crystal	symmetry	case	observed	theory	V/N [A^3/atom]
stannite CZGSe	-	external pressure of 0.5 GPa	Cu2ZnGeSe4 (I-42m) at ambient pressure: volume 21.73 Å³/atom (diffraction)	r2SCAN	22
PbCdSn₄S₆	P2/m	external pressure of 6 GPa	-	PBEsol	22